First-principles data

compound; space group; system; lab value; functional; volume [Å³/atom]
orthorhombic boron nitride; Fmm2; (010) biaxial strain, ε = -1.2%; unstrained BN (F-43m): volume 5.91 Å³/atom (diffraction); r²SCAN+rVV10; 8.7
RhAl3; Pm-3m; +1% uniaxial strain along [111]; -; rev-vdW-DF2; 14.5
monoclinic InGa4AlSb6; Cm; (001) biaxial strain, ε = -1.5%; -; GGA-PBE; 30.5
tetragonal strontium zirconium oxide; -; -; SrZrO3 (Pnma): volume 13.79 Å³/atom (diffraction); GGA-PBEsol; 13.7
monoclinic InAuP2O6; C2; -; -; PBE+D3(BJ); 14.7
stannite copper cadmium tin selenide; I-42m; -; volume 24.26 Å³/atom (diffraction); GGA-PBEsol; 24.1
monoclinic Au10InBi; C2; (100) biaxial strain, ε = -1%; -; GGA-PBEsol; 18.2
4H-elemental silicon; P63/mmc; -; Si (Fd-3m): volume 20.02 Å³/atom (diffraction); GFN1-xTB (tight binding); 22.0
hexagonal Nd2NiSi3; P-6m2; -; -; PET-OMat-S (machine-learned potential); 20.0
Ba2BiTaO6; P4/mmm; -; -; DFT-LDA; 15.4
half-Heusler TiCoAs; -; -; -; GGA-PBE; 14.7
W6PtAl; Pm-3; +1.5% biaxial strain in the (001) plane; -; GGA-PBE; 16.2
hexagonal ordered Co2Ge0.5Si0.5; P-6m2; at a pressure of 6 GPa; -; GGA-PBEsol; 10.5
orthorhombic Ag2FeSi2O6; Fdd2; -; -; PBE+U; 14.3
orthorhombic ordered Sn0.4Ge0.3Si0.3; Imm2; +0.75% uniaxial strain parallel to [001]; -; GGA-PBE; 27.5
monoclinic HfNb3O8; C2/m; -; -; PET-OMat-S (machine-learned potential); 12.5
cubic TiMoCr2; Fm-3m; -; -; GGA-PBE; 13.7
monoclinic indium(II) selenide; -; -; -; r²SCAN+D3(BJ); 26.9
HfZr; P-6m2; -; -; PET-MAD-S 1.6 (machine-learned potential); 23.0
tetragonal zinc germanium diarsenide; P-4m2; -; ZnGeAs2 (I-42d): volume 22.40 Å³/atom (diffraction); GGA-PBE; 23.6
wurtzite gallium monoarsenide; P63mc; -; GaAs (F-43m): volume 22.59 Å³/atom (diffraction); AM05; 23.2
orthorhombic Zr3NbO8; Pmm2; -; -; SevenNet-0 (machine-learned potential); 11.6
cubic NiHf2; Fm-3m; -; NiHf2 (I4/mcm): volume 17.95 Å³/atom (diffraction); r²SCAN; 19.7
cubic metallic rhodium; Fm-3m; -; volume 13.75 Å³/atom (diffraction); GGA-PBEsol; 13.4
hexagonal TaGaP; P-62m; +0.5% uniaxial strain parallel to [0001]; -; GGA-PBE; 16.0
TiTaAl4; F222; -; -; EAM (force field); 17.5
alpha-manganese monotelluride; P63/mmc; (10-10)-layered antiferromagnetic order; MnTe (P63/mmc): volume 25.20 Å³/atom (diffraction); GGA-PBEsol; 22.8
CuAu-ordered GaAs0.5Sb0.5; P-4m2; -; -; GGA-PBEsol; 25.6
orthorhombic HfZrNbN3; Imm2; +2% uniaxial strain parallel to [100]; -; GGA-PBE; 11.7
tetragonal copper nickel tin selenide; I-4; -; -; PET-OMat-S (machine-learned potential); 22.6
ScSbSeTe2; Imm2; -; -; MACE-MPA-0 (machine-learned potential); 29.0
trigonal La3FeAl2O9; P-3m1; -; -; GGA-PBE; 11.5